{"formula": "body-centered tetragonal ZnO", "case": "+1.6% uniaxial strain along [001]", "xc": "PET-OMAD-S (machine-learned potential)", "E_strain [meV per atom]": 1.175, "uniaxial normal stress (compression negative) [GPa]": 1.941}
{"formula": "cubic MoCr2Al", "sg": "Fm-3m", "xc": "AM05", "frequency of the lowest Γ-point optical mode (negative values denote imaginary frequencies) [cm-1]": 210.5}
{"formula": "orthorhombic ordered Si0.5Ge0.5Cl2", "sg": "Pmn2_1", "case": "+3% biaxial strain in the (100) plane", "xc": "HSE06+D3", "calculated band gap [eV]": 2.95}
{"formula": "rhombohedral BaAl2B2O7", "sg": "R32", "xc": "OFR2", "calculated band gap [eV]": 2.49, "lab value": "optical gap = 6.19 eV"}
{"formula": "Ag4TeS7", "sg": "P1", "case": "+3.6% biaxial strain in the (001) plane, other dimensions held", "xc": "DFT (r2SCAN)", "mean distance to the closest neighbouring atom [Å]": 2.327, "minimum distance from Te to its nearest neighbors [Å]": 2.357, "maximum first-shell Te–neighbour separation r_max [Å]": 2.415}
{"formula": "tetragonal SrMgS2", "sg": "P4/mmm", "xc": "DFT (r2SCAN)", "m_e* [m₀]": 0.23}
{"formula": "orthorhombic V4WOs", "sg": "Cmmm", "xc": "PET-OMat-S (machine-learned potential)", "V/N [Å^3/atom]": 13.9}
{"formula": "triclinic Tl2SeSO5", "sg": "P1", "xc": "DFT (r2SCAN)", "V/N [Å^3/atom]": 19.1}